Computed values

r2SCAN meta-GGA run on hexagonal Sn₄C₂AsSe (P-6m2) finished: atomic volume = 19 Å3/atom
rev-vdW-DF2 run on WTa3Se8 (P-6m2) finished: atomic volume = 22 Å3/atom
AM05 run on hexagonal thallium cobalt trichloride (P6₃/mmc), spins parallel finished: atomic volume = 24 Å3/atom
PET-MAD-S 1.6 (machine-learned potential) run on tetragonal Sc₄ZrNi₅ (P4/mmm) finished: atomic volume = 16 Å3/atom
PET-OMat-S (machine-learned potential) run on rhombohedral La₂VNiO₆ (R-3), -1% biaxial strain in the (0001) plane (remark: not the ground state) finished: atomic volume = 12 Å3/atom
DFT (PBEsol) run on trigonal Fe₃Pt₂Ni (P3m1) finished: atomic volume = 13 Å3/atom
r2SCAN meta-GGA run on trigonal Be₂Pb₂SSe₃ (P3m1) finished: atomic volume = 25 Å3/atom
PET-OMat-S (machine-learned potential) run on tetragonal CoRu₂Fe (P4/mmm) finished: atomic volume = 12 Å3/atom
PET-OMAD-S (machine-learned potential) run on Ga2TeS (P4/mmm) finished: atomic volume = 21 Å3/atom
PET-OMAD-S (machine-learned potential) run on chalcopyrite cadmium silicon arsenide finished: atomic volume = 24 Å3/atom
DFT (PBEsol) run on tetragonal Cs₂SnCl₂At₂ (I4/mmm), at 1 GPa finished: atomic volume = 40 Å3/atom
PET-OMAD-S (machine-learned potential) run on tetragonal Mg₆LaSc (P4/mmm) finished: atomic volume = 24 Å3/atom
r2SCAN meta-GGA run on CoRu5Sn6 (C2/m), -2.4% biaxial strain in the (001) plane (remark: doubtful) finished: atomic volume = 19 Å3/atom
PBEsol0 run on cubic Rb₂PdH₆ (Fm-3m) finished: atomic volume = 17 Å3/atom
DFT (PBEsol) run on tetragonal In₂TiFCl₄ (P4/mmm) finished: atomic volume = 26 Å3/atom
r2SCAN meta-GGA run on In3AlP2Sb2 (Cmm2) finished: atomic volume = 29 Å3/atom
HSE06+D3 run on rhombohedral GeI₃ (R-3) finished: atomic volume = 47 Å3/atom
SCAN+rVV10 run on FePt (R-3m) finished: atomic volume = 13 Å3/atom; vs lab value: FePt (P4/mmm): volume 13.80 Å³/atom (diffraction)
SevenNet-l3i5 (machine-learned potential) run on monoclinic Ca₂LaYCu₂Se₆ (Pm) finished: atomic volume = 25 Å3/atom
r2SCAN meta-GGA run on Ba3Mg2Cu2Bi4 (P-3m1), +1% biaxial strain in the (0001) plane finished: atomic volume = 33 Å3/atom
SevenNet-0 (machine-learned potential) run on orthorhombic ScTiNb₂Si₂ (Ima2) (remark: doubtful: it relaxed to a cell whose proportions differ from the given one's by over 8%) finished: atomic volume = 18 Å3/atom
SevenNet-l3i5 (machine-learned potential) run on Zr4Rh4Sb3As (P-43m) finished: atomic volume = 21 Å3/atom
PET-OMat-S (machine-learned potential) run on orthorhombic CdSnSb₂ (Pmn2₁) finished: atomic volume = 37 Å3/atom
DFT (PBEsol) run on rhombohedral CdHg₃MgTe₅ (R3m), at 1.5 GPa finished: atomic volume = 33 Å3/atom
r2SCAN meta-GGA run on Cs3MoO3H3 (R3) finished: atomic volume = 20 Å3/atom
r2SCAN meta-GGA run on UCdO4 (R-3m), +3% biaxial strain in the (0001) plane finished: atomic volume = 13 Å3/atom; vs lab value: unstrained UCdO4 (Cmmm): volume 14.09 Å³/atom (diffraction)
DFT (PBEsol) run on tetragonal NbCo₆Mo (P4/mmm) finished: atomic volume = 12 Å3/atom
r2SCAN meta-GGA run on Ta3W13 (Amm2), +1% uniaxial strain along [010] finished: atomic volume = 16 Å3/atom
MACE-MPA-0 (machine-learned potential) run on orthorhombic HZO (Cmmm) finished: atomic volume = 13 Å3/atom
DFT (PBEsol) run on La2NiAl4Ge2 (I4/mmm) finished: atomic volume = 20 Å3/atom
DFT (PBEsol) run on tetragonal Mo₃GeSi₅ (I4mm), -1% biaxial strain in the (110) plane finished: atomic volume = 13 Å3/atom
rVV10 run on triclinic C₃H₆N₈ (P-1), at 2 GPa finished: atomic volume = 8 Å3/atom; vs lab value: C3H6N8 (P-1) at ambient pressure: volume 8.57 Å³/atom (150 K, diffraction)